- bcc lithium, under biaxial strain of +1.6% in the (001) plane: r2SCAN near-Fermi-level density of states (DOS, window half-width ≈ 0.2 eV) 0.438 states/eV per atom, mean Fermi speed 9.244 10⁵ m/s, Drude plasma energy ħω_p averaged over directions 6.974 eV, unscreened plasma energy in the basal plane 6.946 eV, intraband plasma energy for polarisation parallel to the c axis 7.028 eV, ρ × λ (directional average) 9.605 10⁻¹⁶ Ω m² [experimental value: unstrained Li (Im-3m): plasma energy = 6.4 eV (by fitting optical data), plasma energy = 6.4 eV (Drude fit to optical data)]
- molybdenum monoboride (space group P-6m2), fixed MoC cell: WC near-Fermi-level density of states (DOS, window half-width ≈ 0.2 eV) 0.816 states/eV per atom, mean Fermi speed 4.618 10⁵ m/s
- hcp hafnium (space group P6_3/mmc): PBEsol near-Fermi-level density of states (DOS, window half-width ≈ 0.2 eV) 0.795 states/eV per atom, mean Fermi speed 3.948 10⁵ m/s, VRH shear modulus G 56.19 GPa, Young's modulus E in the Hill approximation 145.0 GPa, elastic constant C11 190.0 GPa, elastic constant C12 76.62 GPa [experimental value: shear modulus = 56 GPa (hcp, polycrystal, 298 K), Young's modulus = 141 GPa (293 K), C11 = 181 GPa (experimental value quoted from Landolt-Börnstein), C12 = 75.7 GPa (hcp, single crystal, 173 K, contains 4.1 mass% Zr)]
- TiGa2 (space group I4/mmm), on the lattice of TiAl2: PBEsol near-Fermi-level density of states (DOS, window half-width ≈ 0.2 eV) 0.482 states/eV per atom, mean Fermi speed 4.607 10⁵ m/s, Drude plasma energy ħω_p averaged over directions 4.801 eV, unscreened plasma energy in the basal plane 5.081 eV, intraband plasma energy for polarisation parallel to the c axis 4.185 eV, ρ × λ (directional average) 12.79 10⁻¹⁶ Ω m²
- epsilon-dititanium nitride (space group P4_2/mnm), +3.6% biaxial strain in (001), no Poisson relaxation: PBEsol near-Fermi-level density of states (DOS, window half-width ≈ 0.2 eV) 0.504 states/eV per atom, Drude plasma energy ħω_p averaged over directions 3.579 eV, unscreened plasma energy in the basal plane 2.867 eV, intraband plasma energy for polarisation parallel to the c axis 4.690 eV, ρ × λ (directional average) 13.62 10⁻¹⁶ Ω m², bulk resistivity × MFP, basal plane 20.97 10⁻¹⁶ Ω m²
- HfNb2N3 (space group I4/mmm): LAK (remark: doubtful) near-Fermi-level density of states (DOS, window half-width ≈ 0.2 eV) 0.390 states/eV per atom
- CrB-type calcium monosilicide: optB88-vdW near-Fermi-level density of states (DOS, window half-width ≈ 0.2 eV) 0.415 states/eV per atom
- TaWSi4 (space group P4/mmm): rev-vdW-DF2 near-Fermi-level density of states (DOS, window half-width ≈ 0.2 eV) 0.218 states/eV per atom
- ordered W0.5Mo0.5N (space group P3m1): vdW-DF-cx near-Fermi-level density of states (DOS, window half-width ≈ 0.2 eV) 0.649 states/eV per atom, mean Fermi speed 3.687 10⁵ m/s
- Ti2CSn MAX phase, uniaxial strain ε = -2% along [0001]: r2SCAN near-Fermi-level density of states (DOS, window half-width ≈ 0.2 eV) 0.420 states/eV per atom, E_strain 4.820 meV/atom, tension-positive uniaxial stress -5.239 GPa
- IrCuAl2 (space group P4/mmm): PBE near-Fermi-level density of states (DOS, window half-width ≈ 0.2 eV) 0.280 states/eV per atom, Drude plasma energy ħω_p averaged over directions 5.483 eV, unscreened plasma energy in the basal plane 4.993 eV, intraband plasma energy for polarisation parallel to the c axis 6.350 eV, ρ × λ (directional average) 13.16 10⁻¹⁶ Ω m², bulk resistivity × MFP, basal plane 17.32 10⁻¹⁶ Ω m²
- platinum, uniaxial strain ε = -0.8% along [110]: r2SCAN near-Fermi-level density of states (DOS, window half-width ≈ 0.2 eV) 1.740 states/eV per atom, mean Fermi speed 4.352 10⁵ m/s, Drude plasma energy ħω_p averaged over directions 8.860 eV, ρ × λ (directional average) 3.619 10⁻¹⁶ Ω m², E_strain 0.446 meV/atom, tension-positive uniaxial stress -1.280 GPa [experimental value: unstrained Pt (Fm-3m): plasma energy = 5.1 eV]
- hcp lanthanum, under biaxial strain of -1.5% in the (10-10) plane: PBEsol near-Fermi-level density of states (DOS, window half-width ≈ 0.2 eV) 1.742 states/eV per atom, Drude plasma energy ħω_p averaged over directions 5.416 eV, ρ × λ (directional average) 8.052 10⁻¹⁶ Ω m², E_strain 3.264 meV/atom, average of the two in-plane principal stresses (tension taken as positive) -0.975 GPa
- sodium (space group Im-3m), under biaxial strain of +1% in the (110) plane: rVV10 near-Fermi-level density of states (DOS, window half-width ≈ 0.2 eV) 0.444 states/eV per atom, mean Fermi speed 10.90 10⁵ m/s, Drude plasma energy ħω_p averaged over directions 6.151 eV, ρ × λ (directional average) 13.64 10⁻¹⁶ Ω m² [experimental value: unstrained Na (Im-3m): plasma energy = 5.91 eV (from optical plasma edge, core polarisation neglected)]
- B2 ruthenium monosilicide: PBE (remark: doubtful) near-Fermi-level density of states (DOS, window half-width ≈ 0.2 eV) 0.130 states/eV per atom
- blue gold (AuIn2): PW91 near-Fermi-level density of states (DOS, window half-width ≈ 0.2 eV) 0.341 states/eV per atom, mean Fermi speed 11.76 10⁵ m/s
- TiTaC2 (space group R-3m): WC+SOC near-Fermi-level density of states (DOS, window half-width ≈ 0.2 eV) 0.298 states/eV per atom, mean Fermi speed 6.688 10⁵ m/s
- 4H-silver (space group P6_3/mmc), at 7.5 GPa: SCC-DFTB (tight binding) near-Fermi-level density of states (DOS, window half-width ≈ 0.2 eV) 0.329 states/eV per atom, mean Fermi speed 11.54 10⁵ m/s
- B2 ScCu: PBE near-Fermi-level density of states (DOS, window half-width ≈ 0.2 eV) 0.703 states/eV per atom, mean Fermi speed 4.794 10⁵ m/s, VRH shear modulus G 41.04 GPa, Young's modulus E in the Hill approximation 106.5 GPa, elastic constant C11 131.6 GPa, elastic constant C12 65.96 GPa
- palladium trifluoride (space group R-3c): PBE near-Fermi-level density of states (DOS, window half-width ≈ 0.2 eV) 0.684 states/eV per atom
- CoCuAl3 (space group P3m1): PBEsol near-Fermi-level density of states (DOS, window half-width ≈ 0.2 eV) 0.276 states/eV per atom, VRH shear modulus G 89.33 GPa, Young's modulus E in the Hill approximation 219.1 GPa, elastic constant C11 246.6 GPa, elastic constant C12 81.84 GPa, elastic constant C13 62.56 GPa
- rubidium (space group Im-3m), under biaxial strain of +0.8% in the (001) plane: LDA near-Fermi-level density of states (DOS, window half-width ≈ 0.2 eV) 0.890 states/eV per atom, mean Fermi speed 7.019 10⁵ m/s
- NbCu (space group P63/mmc): revPBE (remark: doubtful) near-Fermi-level density of states (DOS, window half-width ≈ 0.2 eV) 0.628 states/eV per atom, mean Fermi speed 2.803 10⁵ m/s
- MoRu2Al (space group Fm-3m): PBE+SOC near-Fermi-level density of states (DOS, window half-width ≈ 0.2 eV) 0.896 states/eV per atom, mean Fermi speed 2.507 10⁵ m/s
- strontium subnitride (space group R-3m): PBEsol near-Fermi-level density of states (DOS, window half-width ≈ 0.2 eV) 0.328 states/eV per atom, mean Fermi speed 4.583 10⁵ m/s, VRH shear modulus G 11.12 GPa, Young's modulus E in the Hill approximation 29.39 GPa, elastic constant C11 75.09 GPa, elastic constant C12 23.36 GPa
- NaAg2 (space group Fd-3m), +0.5% biaxial strain in the (001) plane: r2SCAN near-Fermi-level density of states (DOS, window half-width ≈ 0.2 eV) 0.270 states/eV per atom, Drude plasma energy ħω_p averaged over directions 6.217 eV, unscreened plasma energy in the basal plane 6.234 eV, intraband plasma energy for polarisation parallel to the c axis 6.184 eV, ρ × λ (directional average) 13.39 10⁻¹⁶ Ω m², bulk resistivity × MFP, basal plane 13.28 10⁻¹⁶ Ω m²
- AlB2-type zirconium diboride (space group P6/mmm), at 2.5 GPa: RPBE near-Fermi-level density of states (DOS, window half-width ≈ 0.2 eV) 0.100 states/eV per atom, Drude plasma energy ħω_p averaged over directions 4.408 eV, unscreened plasma energy in the basal plane 4.462 eV, intraband plasma energy for polarisation parallel to the c axis 4.299 eV, ρ × λ (directional average) 22.85 10⁻¹⁶ Ω m², bulk resistivity × MFP, basal plane 22.37 10⁻¹⁶ Ω m²
- IrCuAl (space group F-43m): LDA near-Fermi-level density of states (DOS, window half-width ≈ 0.2 eV) 0.442 states/eV per atom, mean Fermi speed 5.034 10⁵ m/s
- ZrV2C3 (space group I4/mmm), on the lattice of ZrTa2C3: LDA near-Fermi-level density of states (DOS, window half-width ≈ 0.2 eV) 0.676 states/eV per atom
- TiWN2 (space group P-6m2): AM05 near-Fermi-level density of states (DOS, window half-width ≈ 0.2 eV) 0.220 states/eV per atom, mean Fermi speed 2.398 10⁵ m/s
- beta1-Cu3Al, under biaxial strain of +2.4% in the (001) plane: PBEsol near-Fermi-level density of states (DOS, window half-width ≈ 0.2 eV) 0.266 states/eV per atom, mean Fermi speed 11.74 10⁵ m/s, Drude plasma energy ħω_p averaged over directions 9.107 eV, unscreened plasma energy in the basal plane 9.142 eV, intraband plasma energy for polarisation parallel to the c axis 9.038 eV, ρ × λ (directional average) 7.111 10⁻¹⁶ Ω m²
- B2 cobalt aluminide, under biaxial strain of -0.5% in the (001) plane: PBEsol near-Fermi-level density of states (DOS, window half-width ≈ 0.2 eV) 0.399 states/eV per atom, mean Fermi speed 2.958 10⁵ m/s, Drude plasma energy ħω_p averaged over directions 4.056 eV, unscreened plasma energy in the basal plane 4.024 eV, intraband plasma energy for polarisation parallel to the c axis 4.118 eV, ρ × λ (directional average) 17.04 10⁻¹⁶ Ω m²